Computed values

- tantalum molybdenum nitride TaMo<sub>3</sub>N<sub>4</sub> (#12), (010) face, 5.7 Å film: DFT (PBEsol) specific surface energy 2.64 J m⁻²
- indium gallium nitride In<sub>3</sub>GaN<sub>4</sub> (#8), (010) face, 7.0 Å film: DFT (PBE) mean nearest-neighbour (NN) spacing 2.022 angstrom, film thickness t from the outermost nuclear positions 5.698 angstrom, minimum nearest-neighbour distance 1.871 angstrom
- magnesium zinc sulfide MgZn<sub>2</sub>S<sub>3</sub> (#156), point defect v<sub>S</sub>[0] (next to 4 Zn), under +1% of biaxial strain in the (0001) plane ({111} on the underlying cubic axes), 24-atom cell: DFT (PBE) calculated widest gap in the density of states around E<sub>F</sub> 1.624 eV, calculated energy gap between occupied and unoccupied states 1.624 eV
- Li<sub>4</sub>Zn<sub>4</sub>SbP<sub>3</sub> (#215): PET-MAD-S 1.6 (machine-learned potential) transverse acoustic velocity v<sub>T</sub> in polycrystalline form 3.377 km s⁻¹, elastic-constant Debye temperature T<sub>D</sub> 432.5 K
- Au-Cu-Sn compound AuCu<sub>3</sub>Sn<sub>4</sub> (#164), point defect Ge<sub>Sn</sub> (next to 3 Au and 3 Cu), 6.25% Ge: DFT (PBE) N(E) within ~0.4 eV of E<sub>F</sub> 0.308 states/eV per atom
- strontium hafnium titanium oxide Sr<sub>3</sub>HfTi<sub>2</sub>O<sub>9</sub> (#164): DFT (PBE) mean high-frequency relative permittivity 5.522, n<sub>avg</sub> (long-wavelength limit, mean over directions) 2.350, birefringence n<sub>∥</sub> − n<sub>⊥</sub> relative to the optic axis -0.006
- TaNb3 (Fm-3m), (110) surface, 11.7 Å film: WC N(E) within ~0.2 eV of E<sub>F</sub> 1.438 states/eV per atom
- indium aluminum nitride InAl<sub>2</sub>N<sub>3</sub> (#36): DFT (PBEsol) average volume per atom 11.9 Å³ per atom
- CaF2-type cobalt disilicide, point defect Pt<sub>Co</sub>, 1 in 8: DFT (PBE) N(E) within ~0.4 eV of E<sub>F</sub> 0.321 states/eV per atom
- CdHgSTe (#160), point defect As<sub>Te</sub>, 1 in 7: DFT (PBEsol) a 4.321 angstrom, c lattice constant 21.51 angstrom, ⟨d⟩ from the doped site to its 4 NNs 2.555 angstrom, volume change per atom -1.839 %
- 3R-indium monoselenide, free-standing 2D crystal, 2 layers: r2SCAN+rVV10 electron affinity 4.50 eV [experiment: InSe (layered, R3m): electron affinity = 4.45 eV (few layers)]
- Sc-Cd compound Sc<sub>3</sub>Cd (#194): DFT (PBE) average volume per atom 23.1 Å³ per atom
- brucite-type H<sub>2</sub>FeO<sub>2</sub>, free-standing 2D crystal, 2 layers: rev-vdW-DF2 cleavage energy E<sub>cl</sub> 0.54 J m⁻²
- titanium molybdenum germanide TiMoGe<sub>2</sub> (#187), (010) face, 6.1 Å film: DFT (r2SCAN) (remark: doubtful: it includes the strain energy of another functional's geometry) specific surface energy 1.65 J m⁻²
- hafnium tin sulfide HfSn<sub>2</sub>S<sub>6</sub>, free-standing 2D crystal: DFT (PBEsol) valence band maximum below the vacuum level 6.79 eV
- InGaSSe, point defect v<sub>Ga</sub>[0] in a sheet, 36-atom cell: HSEsol (remark: doubtful) electron affinity 6.07 eV
- RuNiGe4 (R-3m): DFT (PBEsol) average volume per atom 15.9 Å³ per atom
- Pt<sub>3</sub>SeS<sub>5</sub> (#146): PBE+D3(BJ) average volume per atom 17.7 Å³ per atom
- Ba<sub>2</sub>PCl (#166), (11-20) face, 4.6 Å film: DFT (r2SCAN) mean nearest-neighbour (NN) spacing 2.982 angstrom, film thickness t from the outermost nuclear positions 1.993 angstrom, minimum nearest-neighbour distance 2.957 angstrom
- SnC (R3m), neutral Sn vacancy (site 2 of 4), 32-atom cell, C-rich: DFT (r2SCAN) formation energy 3.71 eV
- CoNiB2 (Amm2), (110) surface, 6.2 Å film: PET-OMat-S (machine-learned potential) specific surface energy 1.72 J m⁻²
- SiSn (#1), point defect P<sub>Si</sub> (site 4 of 4), 1 in 16: DFT (r2SCAN) substitution energy E<sub>sub</sub> 0.27 eV
- MnTe<sub>2</sub> (manganese ditelluride) (#205): hybrid DFT (HSE06) largest local spin magnetic moment μ<sub>spin</sub> 1.227 μB [experiment: ordered moment = 4.28 μB (for Mn, at 4 K)]
- Sr3Ca3Nb2O8 (Fmmm): DFT (r2SCAN) ΔE<sub>f</sub> -2.48 eV per atom
- tin platinum sulfide SnPtS<sub>4</sub> (#12), free-standing 2D crystal, 2 layers: rev-vdW-DF2 electron affinity 5.23 eV
- GeSi2 (P3m1), As substituting for Si (next to 3 Ge and 1 Si), 1 in 16: DFT (PBE) substitution energy E<sub>sub</sub> 0.41 eV
- Zr-W-Al compound ZrWAl<sub>6</sub> (#12), point defect Sn<sub>Al</sub> (next to 8 Al, 2 W and 2 Zr), under +1% of biaxial strain in the (001) plane ({101} on the underlying tetragonal axes), 5.56% Sn: DFT (r2SCAN) N(E) within ~0.4 eV of E<sub>F</sub> 0.264 states/eV per atom
- yttrium scandium nitride YSc<sub>2</sub>N<sub>3</sub> (#12), point defect Ti<sub>Sc</sub> (site 1 of 3), 1 in 8: DFT (PBE) a 16.98 angstrom, cell length b 3.266 angstrom, c lattice constant 5.671 angstrom, ⟨d⟩ from the doped site to its 6 NNs 2.216 angstrom, volume change per atom -1.824 %
- Pt-Ni-Ga compound PtNiGa<sub>2</sub> (#123), (110) face, 8.5 Å film: revPBE (remark: doubtful: it includes the strain energy of another functional's geometry) specific surface energy 0.42 J m⁻²
- SrCl2 (Pnnm), (010) surface, 16.6 Å film: DFT (PBE) (remark: doubtful: it includes the strain energy of another functional's geometry) specific surface energy 0.24 J m⁻²
- vanadium tin oxide VSnO<sub>4</sub> (#109): DFT (PBE) average volume per atom 11.3 Å³ per atom
- tantalum niobium phosphide TaNb<sub>2</sub>P<sub>3</sub> (#8), point defect v<sub>Ta</sub>[0] (site 1 of 2), 36-atom cell: DFT (PBEsol) mean outward displacement of first-shell atoms from the defect site -0.051 angstrom, largest displacement magnitude among host-lattice atoms 0.089 angstrom